## BeNaAs [P4/nmm, no. 129]
hybrid DFT (HSE06) results
atomic volume: 17.2 Å³/atom
observed: BeNaAs (P63/mmc): volume = 18.85 Å³/atom (diffraction)

## Cu6NaAs3 [P-31m, no. 162]
DFT (r2SCAN) results
atomic volume: 17.6 Å³/atom

## pyrochlore AlF3
DFT (r2SCAN) results
atomic volume: 14.0 Å³/atom
observed: AlF3 (R-3c): volume = 10.90 Å³/atom (diffraction)

## CrTl2KF6 [Fm-3m, no. 225]
DFT (r2SCAN) results
atomic volume: 17.0 Å³/atom

## CrTiO5H3 [Cm, no. 8]
r²SCAN+rVV10 results
atomic volume: 9.0 Å³/atom

## FeCl2 [P31m, no. 157]
r²SCAN+rVV10 results
atomic volume: 20.4 Å³/atom
observed: FeCl2 (R-3m): volume = 21.91 Å³/atom (diffraction)

## tavorite-type LiCoSO4F
r²SCAN+U results
atomic volume: 11.1 Å³/atom

## Li6Rh2Sn [P6/mmm]
DFT (r2SCAN) results
atomic volume: 14.5 Å³/atom

## LiSi2B [P4_2/mnm, no. 136]
DFT (r2SCAN) results
atomic volume: 13.3 Å³/atom

## Be2NaF5 [C2, no. 5]
r²SCAN+rVV10 results
atomic volume: 11.8 Å³/atom

## MgH5B [I2_12_12_1, no. 24]
DFT (r2SCAN) results
atomic volume: 11.2 Å³/atom

## Co2Re3WB3 [Amm2, no. 38]
DFT (r2SCAN) results
atomic volume: 10.6 Å³/atom